| Crystal | Symmetry | Case | Theory | Remark | Result | observed |
|---|---|---|---|---|---|---|
| Ti4Ir5Ni | P4/mmm | - | MACE-MPA-0 (machine-learned potential) | without LO-TO splitting | highest zone-center phonon frequency 297 cm⁻¹ | - |
| CdPb₂Te₃ | P3̄m1 | - | SevenNet-l3i5 (machine-learned potential) | without LO-TO splitting | highest zone-center phonon frequency 114 cm⁻¹ | - |
| alpha-Si₃N₄ | - | (101̄0)-plane biaxial strain: -1.6% | GFN1-xTB (tight binding) | - | energy relative to the unstrained cell 6.473 meV/atom; mean in-plane stress, positive in tension -5.735 GPa | - |
| ordered TiSe₁.₅S₀.₅ | - | nanosheet, both in-plane lattice constants changed by +1.5% | r2SCAN | - | calculated smallest direct gap 1.032 eV | - |
| SnO₂ | P4₂/mnm | lattice parameters set to PbO₂ values | PET-OMAD-S (machine-learned potential) | - | shear modulus (Hill average) 55.55 GPa; Young's modulus (Hill average) 131.3 GPa; elastic constant C11 90.16 GPa; elastic constant C12 35.80 GPa; elastic constant C13 54.96 GPa; elastic constant C33 204.1 GPa | unstrained SnO2 (cassiterite (rutile structure), P42/mnm): shear modulus = 101.8 GPa (298 K, isotropic average) |
| beta-InGaO₃ | - | (001)-plane biaxial strain: -0.8% | PET-OMAD-S (machine-learned potential) | - | energy relative to the unstrained cell 1.368 meV/atom; mean in-plane stress, positive in tension -2.277 GPa | - |
| SnGe | F-43m | - | MS2 | without LO-TO splitting | highest zone-center phonon frequency 238 cm⁻¹ | - |
| LiFeS₂O₈ | C2/m | (100)-plane biaxial strain: +0.75% | PBE+U | - | largest spin moment on one atom 4.176 μB | unstrained LiFeS2O8 (P21/c): ordered moment = 4.33 μB (for Fe, 1.85 K, neutron powder diffraction) |
| HfNbGe2O8 | P-4m2 | at 4.5 GPa | PBE | - | volume 11 Å³ per atom | - |
| Ba₂YCu₃O₈ | P4/mmm | (001)-plane biaxial strain: -3% | PBE | - | volume 12 Å³ per atom | - |
| antiperovskite Ca3PbO | Pm-3m | +2% uniaxial strain along [110] | PBEsol | without LO-TO splitting | highest zone-center phonon frequency 292 cm⁻¹ | - |
| Ti₂AlN₃ | P6₃mc | lattice parameters set to In₂AlN₃ values | LAK | - | density of states within about 0.4 eV of the Fermi level 0.530 states/eV per atom | - |